Calculated properties

- chalcopyrite CdSnAs2: r2SCAN bulk modulus 55 GPa
- AuCrSe2 [R-3m, no. 166]: r2SCAN bulk modulus 70 GPa
- Sr3MoO6 [R-3]: r2SCAN bulk modulus 102 GPa
- Al2Se2S [Cc]: r2SCAN bulk modulus 33 GPa
- PbPr2S4 [I-42d, no. 122]: r²SCAN+rVV10 bulk modulus 76 GPa
- CsCl-type ZrRu: r2SCAN bulk modulus 193 GPa
- Ni5Zn2Ge [I4/mmm]: r2SCAN bulk modulus 188 GPa
- Ni2V4O9 [Cc, no. 9]: r2SCAN bulk modulus 219 GPa
- MgMoO4·H2O [P-1, no. 2]: r2SCAN bulk modulus 54 GPa
- KGdS2 [R-3m, no. 166]: r²SCAN+rVV10 bulk modulus 48 GPa
- Sc3Sb2Se [Immm, no. 71]: r²SCAN+rVV10 bulk modulus 77 GPa
- mullite-type Bi2Fe4O9: r²SCAN+U bulk modulus 89 GPa [experimental value: bulk modulus 74 GPa (X-ray diffraction in a diamond anvil cell)]
- Ta2Fe3Ge [R-3m, no. 166]: r2SCAN bulk modulus 196 GPa
- RuRhGa2 [Fm-3m, no. 225]: r2SCAN bulk modulus 222 GPa
- scheelite PrVO4: r2SCAN bulk modulus 143 GPa
- Sc2SnSe [R-3m]: r2SCAN bulk modulus 70 GPa
- ordered LaTe0.75S0.25 [Pm-3m, no. 221]: r²SCAN+rVV10 bulk modulus 65 GPa
- Fe2TeO6 [P42/mnm, no. 136]: r2SCAN bulk modulus 200 GPa
- Y4AlN3 [P63/mmc, no. 194]: r2SCAN bulk modulus 120 GPa
- GaGeO3 [P-31m, no. 162]: r2SCAN bulk modulus 139 GPa
- BiMg2O4 [C2/m, no. 12]: r2SCAN bulk modulus 116 GPa
- Fe7Co [R-3m, no. 166]: r2SCAN bulk modulus 185 GPa
- Zn2Mn2Nb2O9 [P-3c1]: r2SCAN bulk modulus 151 GPa
- YPt2Au3 [P-62m]: r2SCAN bulk modulus 112 GPa